First-principles data

| Formula | Symmetry | System | Functional | Remark | Result | measured |
|---|---|---|---|---|---|---|
| (001) Cu3Ni2 surface | C2/m, No. 12 | 10.6 Å film | EAM (force field) | - | surface energy 2.84 J m-2 | - |
| (110) Ni2GeSi surface | Pmm2, No. 25 | 9.1 Å film | DFT (PBE) | - | workfunction 4.65 eV | - |
| Al5CuMo2 | P4/mmm, No. 123 | mercury substitutional on aluminum (next to 6 Al, 2 Cu and 4 Mo), 20% Hg | DFT (PBE) | doubtful | near-Fermi-level density of states (DOS, window half-width ≈ 0.4 eV) 0.440 states/eV per atom | - |
| Ni2Ge | P63/mmc | (10-10) surface, 3.4 Å film | DFT (PBEsol) | - | mean nearest-neighbor separation 2.329 Å; slab thickness d between the centres of the outermost atoms 2.297 Å; min. internuclear distance 2.241 Å | - |
| (100) GaIn4P2As3 surface | Imm2, No. 44 | 4.2 Å film | PET-MAD-S 1.6 (machine-learned potential) | - | surface energy 0.53 J m-2 | - |
| (11-20) Y2Ca2CAs2 surface | P-6m2, No. 187 | 8.3 Å film | DFT-LDA | doubtful | near-Fermi-level density of states (DOS, window half-width ≈ 0.2 eV) 0.148 states/eV per atom | - |
| CrN | I4/mmm, No. 139 | neutral chromium-site vacancy, 32-atom cell | DFT-LDA | - | near-Fermi-level density of states (DOS, window half-width ≈ 0.4 eV) 0.846 states/eV per atom; spin polarization ratio near the Fermi energy 6.07 %; net magnetic moment of the simulation cell (spin only) 1.242 μ_B; largest atomic spin magnetic moment 1.446 μ_B | - |
| rutile GeO2 | P42/mnm, No. 136 | under -2% of biaxial strain in the (001) plane | DFT (PBE) | - | calculated largest energy gap near the Fermi level 1.373 eV; calculated HOMO-LUMO gap 1.373 eV | unstrained GeO2 (rutile, P42/mnm): band gap = 4.68 eV (10 K, optical absorption) |
| Pt2S2SeTe | P3m1, No. 156 | gallium substitutional on platinum (next to 3 S and 3 Te), 25% Ga | rev-vdW-DF2 | - | unit-cell parameter a 3.700 Å; lattice constant c 10.61 Å; mean dopant–neighbour distance over the 6 closest atoms 2.689 Å; volumetric strain based on volume per atom 4.823 % | - |
| TiWO4 | I-4m2, No. 119 | - | DFT (PBEsol) | - | near-Fermi-level density of states (DOS, window half-width ≈ 0.2 eV) 0.304 states/eV per atom; polycrystalline shear modulus in the Voigt-Reuss-Hill approximation 109.8 GPa; E_VRH 277.4 GPa; elastic constant C11 644.4 GPa; elastic constant C12 117.7 GPa; elastic constant C13 45.72 GPa | - |
| LiRh2As | Fm-3m | Co substituting for Rh, 1 in 16 | DFT (PBEsol) | - | near-Fermi-level density of states (DOS, window half-width ≈ 0.4 eV) 0.486 states/eV per atom; spin polarization ratio near the Fermi energy 5.69 %; net magnetic moment of the simulation cell (spin only) 1.046 μ_B; largest atomic spin magnetic moment 0.711 μ_B | - |
| antifluorite Li2Se | Fm-3m | (111) surface, 6.9 Å film | DFT (PBEsol) | - | surface energy 0.33 J m-2 | - |
| Hf4TiSnS12 | P-1 | sheet, 2 layers | rev-vdW-DF2 | - | cleaving energy 0.33 J m-2 | - |
| GaAlIn4As3Sb3 | Cm, No. 8 | - | PET-MAD-S 1.6 (machine-learned potential) | - | heat of formation -0.29 eV atom⁻¹ | - |
| (100) Ni2CaAs2 surface | I4/mmm, No. 139 | 4.1 Å film | DFT-LDA | - | near-Fermi-level density of states (DOS, window half-width ≈ 0.2 eV) 0.508 states/eV per atom | - |
| Ga4NAs3 | Cm, No. 8 | germanium substitutional on arsenic (site 2 of 3), 16.7% Ge | DFT (PBEsol) | - | near-Fermi-level density of states (DOS, window half-width ≈ 0.4 eV) 0.153 states/eV per atom | - |